Simulation summary

formula, symmetry, case, method, calculated E_gap [eV], experiment
HfSSe, R3m, lattice fixed to that of ReSSe, PBE+D3(BJ), 0.00, -
Al6PAs3Sb2, P3m1, at 6 GPa, PBEsol, 0.46, -
8H-silicon carbide, P6_3mc, under biaxial strain of +1.5% in the (10-10) plane, PBE, 1.57, "unstrained SiC (8-layer polytype, P63mc): band gap 2.8 eV (optical)"
SrSi6N8, Imm2, -3% uniaxial strain parallel to [001], PBEsol, 3.27, "unstrained SrSi6N8 (Imm2): band gap 3.6 eV (powder, diffuse reflectance edge)"
hafnium disulfide, P-3m1, lattice fixed to that of HfSe2, HSE06, 2.27, unstrained HfS2 (P-3m1): band gap 1.96 eV
GeSiN2O, Cm, -, LDA, 3.51, -
Hg2BiBr, R3m, -, PBE, 0.00, -
cubic BaZrO3, Pm-3m, +2.4% uniaxial strain along [111], r2SCAN, 3.71, "unstrained BaZrO3 (cubic perovskite, Pm-3m): band gap 5.33 eV"
ordered CdS0.75Te0.25, Amm2, -, PBE0@PBE, 1.71, -
rutile titanium dioxide, -, under biaxial strain of +1.5% in the (001) plane, HSEsol, 3.36, "unstrained TiO2 (rutile, P42/mnm): band gap 3.1 eV (bulk)"
h-BN-type magnesium oxide, -, -, PBEsol, 3.28, MgO (Fm-3m): band gap 7.77 eV (reflectance)
ellisite (Tl3AsS3), R3m, -, HSE06@PBE, 1.61, -